compound  space group  system  theory  remark  result  observed
Pb₂SnTiO₆  P2₁/c, #14  -  HSE03  -  theoretical bandgap energy 2.5 eV  -
Ge₂BiSb₃Te₈  R3m, #160  under biaxial strain of -1.5% in the (0001) plane  optB88-vdW  -  strain-induced change in total energy 3.150 meV per atom; mean in-plane normal stress in the tension-positive convention -1.016 GPa  -
ordered Hf₀.₂₅Zr₀.₇₅O₂  P4̄m2, #115  under biaxial strain of -0.75% in the (001) plane  DFT (PBE)  -  relative change in the (001) interplanar spacing 0.328 %  -
Sb2S3  R-3m  -  PBE+D3(BJ)  doubtful: the gap is so narrow that the bands may be inverted  hole eff. mass (directional harmonic avg.) 0.277 m_e  -
Li2TaNbO6  P4/m  -  SevenNet-l3i5 (machine-learned potential)  -  second-order elastic constant C44 60.59 GPa  -
FePtNi₂  Pmma, #51  uniaxial strain ∥ [100]: -1.2%  DFT (PBEsol)  -  net magnetic moment μ 1.2 μB per atom  -
SiGe₂N₄  P2₁/m, #11  -  DFT-LDA  -  mean atomic volume 11 A^3/atom  -
CrMn₄Co₁₀Si₅  R3̄m, #166  -  DFT (PBE)  -  heat of formation -0.4 eV per atom  -
RuCo2Cu  C2/m  -  SevenNet-0 (machine-learned potential)  not the ground state  G_VRH 34.66 GPa; Young's modulus E in the Hill approximation 97.70 GPa; ν_VRH 0.409; longitudinal wave speed cL in a polycrystal 4.812 km s⁻¹; transverse acoustic velocity vT in polycrystalline form 1.885 km s⁻¹; θD from elastic constants 277.7 K  -
ordered Sn₀.₅Ge₀.₅S  Pmc2₁, #26  -  rVV10  -  CBM effective mass 0.31 m_e  -
CdI2-type MgI₂  -  under biaxial strain of -1.6% in the (0001) plane  GW (G₀W₀@PBE)  -  theoretical lowest direct bandgap 5.522 eV  -
GeSi11  C2  +1.5% shear strain between [100] and [010]  GFN1-xTB (tight binding)  -  hole eff. mass (directional harmonic avg.) 0.302 m_e; strain-induced change in total energy 0.877 meV per atom; σ_shear 0.843 GPa  -
ordered Sr₀.₅Ca₀.₅TaO₃  Amm2, #38  -  DFT (PBEsol)  -  calculated density 8.119 g/cm^3; mean nearest-neighbour distance 2.112 Å; lattice parameter along the a axis 7.441 Å; b 3.070 Å; unit-cell edge length c 10.49 Å; mean distance d_avg of the 6 nearest atoms from the Ta site 2.052 Å  -
ScGaAlN₃  P3m1, #156  -  DFT (PBEsol)  -  incompressibility 172 GPa  -
Pb₂Bi₂O₅  P2₁/c, #14  -  DFT (PBE)  -  calculated density 8.906 g/cm^3; mean nearest-neighbour distance 2.198 Å; lattice parameter along the a axis 7.316 Å; unit-cell edge length c 6.335 Å; β (conventional cell) 100.2 degrees; mean distance d_avg of the 5 nearest atoms from the Pb site 2.599 Å  Pb2Bi2O5 (phase not stated): density 9 g/cm³
TiPt₂S₂Se₄  -  sheet, +1% uniaxial strain along the shortest lattice vector  GFN1-xTB (tight binding)  doubtful  CBM effective mass 4.32 m_e  -
W₈CoNiSi₂  P422, #89  -  SevenNet-0 (machine-learned potential)  -  heat of formation -0.2 eV per atom  -
NbMoS₄  P6̄m2, #187  -  PBE+D3(BJ)  -  lowest Γ-point phonon frequency excluding acoustic modes (imaginary reported as negative) 29.85 1/cm  -
calcite-type TiBO₃  -  -  r2SCAN meta-GGA  -  density of electronic states g(E) within roughly 0.2 eV on either side of the Fermi level 0.587 states/eV per atom; spin polarisation of the electronic states near the Fermi level 100 %; largest atomic spin magnetic moment 0.920 μ_B  -
ordered CdGeS₁.₅Te₀.₅  Pmmm, #47  -  SevenNet-l3i5 (machine-learned potential)  -  heat of formation -0.3 eV per atom  -
zinc-blende AlAs  -  under biaxial strain of -4.5% in the (001) plane, other dimensions fixed  DFT (PBE)  -  lowest Γ-point phonon frequency excluding acoustic modes (imaginary reported as negative) 380.5 1/cm; mean electronic dielectric constant ε∞ 9.111; directionally averaged long-wavelength refractive index 3.018; signed birefringence (nε − nω) 0.046  unstrained AlAs (F-43m): refractive index 3.18 (near band-gap wavelength); unstrained AlAs (zincblende, F-43m): electronic permittivity 8.18
C14 ScFe₂  P6₃/mmc, #194  ferromagnetic order  r2SCAN meta-GGA  -  density of electronic states g(E) within roughly 0.4 eV on either side of the Fermi level 0.610 states/eV per atom; spin polarisation of the electronic states near the Fermi level -20.19 %; largest atomic spin magnetic moment 2.288 μ_B  -
BeCd₃Hg₃S₇  R3m, #160  -  PET-OMat-S (machine-learned potential)  -  second-order elastic constant C44 15.62 GPa  -
ZrSiO₄  Imm2, #44  -  rigid-ion Morse (force field)  -  mean atomic volume 25 A^3/atom  ZrSiO4 (I41/amd): volume 10.90 Å³/atom (diffraction)